Simulation summary

## cadmium pyroniobate [I-42d]
DFT (r2SCAN) results
V/N: 13 Å3/atom
measured: Cd2Nb2O7 (Fd-3m): volume = 12.67 Å³/atom (diffraction)

## YAl7N8 [Pmc2_1]
DFT (r2SCAN) results
V/N: 11 Å3/atom

## Hf5Tl2B8 [P-3m1]
DFT (r2SCAN) results
V/N: 13 Å3/atom

## KZr10O2N9 [P-3m1]
DFT (r2SCAN) results
V/N: 12 Å3/atom

## Ta3Ni11H2Te2 [I4/mmm], no spin
DFT (r2SCAN) results
V/N: 13 Å3/atom

## AcSi [Cmcm]
r²SCAN+rVV10 results
V/N: 28 Å3/atom

## Cs2WO(O2)F4 [P-1]
r²SCAN+rVV10 results
V/N: 17 Å3/atom

## Tc9Al10Ge8 [I4mm]
DFT (r2SCAN) results
V/N: 14 Å3/atom

## MgHf4Nb6Pb4C8 [P2/m]
DFT (r2SCAN) results
V/N: 16 Å3/atom

## Mg8AlTe6Se3 [P1]
HSEsol results
V/N: 30 Å3/atom

## Ba4Mg4SbAs3F4 [P4mm]
DFT (r2SCAN) results
V/N: 24 Å3/atom

## CoNi12Ga2Sb [P4/mmm]
DFT (r2SCAN) results
V/N: 11 Å3/atom